Simulation summary

Q: What does PBE+D3(BJ) give for AlB3N3P (space group Pmm2, orthorhombic) (at 1.5 GPa)?
A: The cell parameter a is 2.791 Å, the b lattice parameter is 6.302 Å, the unit-cell edge length c is 5.002 Å, the D_calc is 2.499 g/cc, the average nearest-neighbor distance ⟨dNN⟩ is 1.547 Å and the shortest N–neighbor distance in the first coordination shell is 1.434 Å.

Task: estimate the r2SCAN result for MgZn3O4 (space group P3m1) (+0.8% biaxial strain in the (0001) plane).
Answer: cell parameter a 3.277 Å, unit-cell edge length c 10.28 Å, D_calc 4.940 g/cc, average nearest-neighbor distance ⟨dNN⟩ 1.979 Å, shortest Zn–neighbor distance in the first coordination shell 1.981 Å and d_max from Zn to its first coordination shell 1.994 Å

Q: What does PBEsol give for CoCuFePd (space group Pmmm, orthorhombic) (-3% biaxial strain in the (001) plane)?
A: The cell parameter a is 3.378 Å, the b lattice parameter is 3.530 Å, the unit-cell edge length c is 3.930 Å, the D_calc is 10.09 g/cc, the average nearest-neighbor distance ⟨dNN⟩ is 2.443 Å and the shortest Pd–neighbor distance in the first coordination shell is 2.443 Å.

Task: estimate the PBEsol result for cadmium metaarsenate (space group P-31m, trigonal).
Answer: cell parameter a 4.880 Å, unit-cell edge length c 4.889 Å, D_calc 5.899 g/cc, average nearest-neighbor distance ⟨dNN⟩ 1.902 Å, shortest As–neighbor distance in the first coordination shell 1.851 Å and d_max from As to its first coordination shell 1.851 Å
As measured, CdAs2O6 (P-31m) has a = 4.827, c = 4.866 Å (293 K, diffraction).

Q: What does PBE give for orthorhombic nickel monosilicide (space group Pnma, orthorhombic) (-1% biaxial strain in the (001) plane)?
A: The cell parameter a is 5.093 Å, the b lattice parameter is 3.356 Å, the unit-cell edge length c is 5.664 Å, the D_calc is 5.955 g/cc, the average nearest-neighbor distance ⟨dNN⟩ is 2.280 Å and the shortest Ni–neighbor distance in the first coordination shell is 2.280 Å.
In the lab, NiSi (Pnma) shows a = 5.175, b = 3.332, c = 5.609 Å (diffraction, on the paper's own axes). In the lab, unstrained NiSi (Pnma) shows a density of 5.927 g/cm³ (X-ray).

Task: estimate the PBEsol result for NiAuSn8 (space group C222) (-0.75% uniaxial strain along [010]).
Answer: cell parameter a 6.416 Å, b lattice parameter 11.34 Å, unit-cell edge length c 6.436 Å, D_calc 8.548 g/cc, average nearest-neighbor distance ⟨dNN⟩ 2.711 Å and shortest Ni–neighbor distance in the first coordination shell 2.694 Å

Q: What does PBEsol give for lithium arsenate (space group Pmn21, orthorhombic) (-1.2% uniaxial strain along [001])?
A: The cell parameter a is 6.301 Å, the b lattice parameter is 5.412 Å, the unit-cell edge length c is 4.910 Å, the D_calc is 3.168 g/cc, the average nearest-neighbor distance ⟨dNN⟩ is 1.805 Å and the shortest As–neighbor distance in the first coordination shell is 1.722 Å.
In experiments on Li3AsO4 (Pmn21), a = 6.276 Å (powder X-ray diffraction, on the paper's own axes). In experiments on unstrained Li3AsO4 (orthorhombic, Pmn21), the density is 3.07 g/cm³ (288 K).

Task: estimate the PBEsol result for α-H2NNa (+1.5% uniaxial strain along [001]).
Answer: cell parameter a 7.770 Å, b lattice parameter 8.976 Å, unit-cell edge length c 10.29 Å, D_calc 1.445 g/cc, average nearest-neighbor distance ⟨dNN⟩ 1.381 Å and shortest N–neighbor distance in the first coordination shell 1.035 Å
Experiment gives H2NNa (Fddd) a = 8.949, b = 10.456, c = 8.061 Å (on the paper's own axes). Experiment gives unstrained H2NNa (orthorhombic, Fddd) a density of 1.39 g/cm³.

Task: estimate the PBEsol result for As2Ga4InP3 (space group R3m, rhombohedral).
Answer: cell parameter a 3.968 Å, unit-cell edge length c 48.71 Å, D_calc 4.774 g/cc and average nearest-neighbor distance ⟨dNN⟩ 2.389 Å

Q: What does PBE give for AsClCuGa (space group Cc, monoclinic)?
A: The cell parameter a is 8.509 Å, the b lattice parameter is 7.900 Å, the unit-cell edge length c is 7.042 Å, the D_calc is 4.164 g/cc, the average nearest-neighbor distance ⟨dNN⟩ is 2.344 Å and the conventional-cell β is 124.8 deg.

Q: What does PBE give for olivine-type lithium cobalt phosphate?
A: The cell parameter a is 9.146 Å, the b lattice parameter is 6.343 Å, the unit-cell edge length c is 4.914 Å, the D_calc is 3.748 g/cc, the average nearest-neighbor distance ⟨dNN⟩ is 1.687 Å and the shortest Co–neighbor distance in the first coordination shell is 1.989 Å.
Experiment gives it a = 10.2, b = 5.92, c = 4.69 Å (300 K, diffraction, on the paper's own axes).

Q: What does r2SCAN give for HfS4Sn (space group Cmmm, orthorhombic) (-2.4% biaxial strain in the (001) plane)?
A: The cell parameter a is 8.293 Å, the b lattice parameter is 8.415 Å, the unit-cell edge length c is 3.817 Å, the D_calc is 5.305 g/cc, the average nearest-neighbor distance ⟨dNN⟩ is 2.508 Å and the shortest S–neighbor distance in the first coordination shell is 2.505 Å.